First-principles data

* rutile-type vanadium(II) fluoride: PET-OMat-S (machine-learned potential) cell volume per atom 13.2 Å³ per atom [measured: volume = 12.44 Å³/atom (diffraction)]
* yttrium scandium nitride (YSc2N3) (Cmcm), (001) slab, 9.3 Å thick film: r2SCAN meta-GGA computed E_g 0.63 eV
* monoclinic GaInO3, (100) slab, 19.1 Å thick film: DFT-LDA ionization potential 6.94 eV
* HfZr2Ti3N6 (P3m1), O substituting for N (site 2 of 6), 16.7% O: DFT (PBEsol) DOS near E_F (about ±0.4 eV) 0.383 states/eV per atom
* ordered Zr0.25Hf0.75O2 (C222): DFT (PBE) mass density 7.326 g cm⁻³, mean nearest-neighbour (NN) spacing 2.068 Å, lattice parameter a 5.674 Å, length of lattice vector b 10.63 Å, unit-cell edge length c 5.674 Å, average distance from Hf to its 6 nearest neighbors 2.091 Å
* orthorhombic barium chloride (Pnma), (001) slab, 4.7 Å thick film: r2SCAN meta-GGA surface energy per unit area 0.21 J/m²
* TiGeSi (C2/c): vdW-DF2 (remark: doubtful: it includes the strain energy of another functional's geometry) formation energy -0.01 eV per atom
* LaPd5 intermetallic (P6/mmm): PET-OMat-S (machine-learned potential) formation energy -0.58 eV per atom
* Zn2Hg3SeTe4 (R3m): DFT (PBEsol) lattice parameter a 4.420 Å, unit-cell edge length c 54.38 Å, mass density 7.157 g cm⁻³, mean nearest-neighbour (NN) spacing 2.675 Å, separation of the closest pair of atoms 2.617 Å
* WCu intermetallic (P4/mmm), (001) biaxial strain, ε_∥ = -3%: DFT (PBEsol) DOS near E_F (about ±0.4 eV) 0.597 states/eV per atom
* CuPt-ordered In0.5Ga0.5As (R3m), (11-20) slab, 6.2 Å thick film: DFT (PBE) electron affinity χ 4.53 eV
* ordered Ge0.5Si0.5O2 (P2_1/c): revPBE+D3(BJ) (remark: doubtful: it includes the strain energy of another functional's geometry) formation energy -2.13 eV per atom